Calculations on Ga5AlN6 (space group Pm) with r2SCAN+D3(BJ) yield a calculated largest energy gap near the Fermi level of 2.511 eV and a calculated E_LUMO − E_HOMO of 2.511 eV.
Experiment gives undoped ZnSnO3 (R3c) a band gap of 3.4 eV. With HSE06, we obtain for a Pd-for-Sn substitution in LiNbO3-type zinc metastannate (space group R3c) (1/8 substitution) a calculated largest energy gap near the Fermi level of 3.433 eV and a calculated E_LUMO − E_HOMO of 3.433 eV.
Measurements on GaAs0.6Sb0.4 (alloy, F-43m) find a band gap of 0.95 eV (298 K, E0 transition; flash-evaporated films and bulk samples, optical measurement). With r2SCAN, we obtain for neutral F in an interstitial position in ordered GaAs0.6Sb0.4 (space group Cm) (supercell of 30 atoms) a calculated largest energy gap near the Fermi level of 0.229 eV and a calculated E_LUMO − E_HOMO of 0.000 eV.
Calculations on a Ca-for-K substitution in K2Ag2TiSe4 (space group C222) (1/8 substitution) with LDA yield a calculated largest energy gap near the Fermi level of 1.158 eV and a calculated E_LUMO − E_HOMO of 0.046 eV.
In experiments on undoped CdGeAs2 (I-42d), the band gap is 0.53 eV. With HSE06, we obtain for a Cr-for-Ge substitution in chalcopyrite cadmium germanium arsenide (25% Cr-doped) a calculated largest energy gap near the Fermi level of 0.260 eV, a calculated E_LUMO − E_HOMO of 0.260 eV, a net spin magnetisation per cell of 2 μB and a largest local magnetic moment (spin contribution) of 2.970 μB.
Calculations on CuAlSTe (space group Cc) with HSE06 yield a calculated largest energy gap near the Fermi level of 2.504 eV and a calculated E_LUMO − E_HOMO of 2.504 eV.
In experiments on MgSe (zinc blende, F-43m), the band gap is 4.05 eV (300 K). Calculations on wurtzite magnesium selenide with r2SCAN+rVV10 yield a calculated largest energy gap near the Fermi level of 3.285 eV and a calculated E_LUMO − E_HOMO of 3.285 eV.
Calculations on H2MnP2O7 (space group C2/c) with DD-r2SCANH yield a calculated largest energy gap near the Fermi level of 7.914 eV, a calculated E_LUMO − E_HOMO of 7.914 eV and a largest local magnetic moment (spin contribution) of 4.450 μB.
In experiments on undoped SrHfO3 (cubic perovskite, Pm-3m), the band gap is 6.1 eV. With HSE06, we obtain for Ru substituting for Sr in tetragonal SrHfO3 (space group I4/mcm) (1 in 6) a calculated largest energy gap near the Fermi level of 1.792 eV, a calculated E_LUMO − E_HOMO of 1.792 eV, a net spin magnetisation per cell of 4 μB and a largest local magnetic moment (spin contribution) of 3.392 μB.
With PBEsol, we obtain for a neutral Ga-on-Al antisite (site 1 of 4) in Ga2Al4P3As3 (space group Pm) (24-atom cell) a calculated largest energy gap near the Fermi level of 1.191 eV and a calculated E_LUMO − E_HOMO of 1.191 eV.
Experimentally, BiTaO4 (P-1) has a band gap of 3.06 eV (powder, UV-vis diffuse reflectance). With WC, we obtain for beta-bismuth tantalate a calculated largest energy gap near the Fermi level of 2.917 eV and a calculated E_LUMO − E_HOMO of 2.917 eV.
Calculations on a Sb-for-Zn substitution in melilite-type strontium zinc silicate (1/4 substitution) with HSE03 (remark: doubtful) yield a calculated largest energy gap near the Fermi level of 1.946 eV.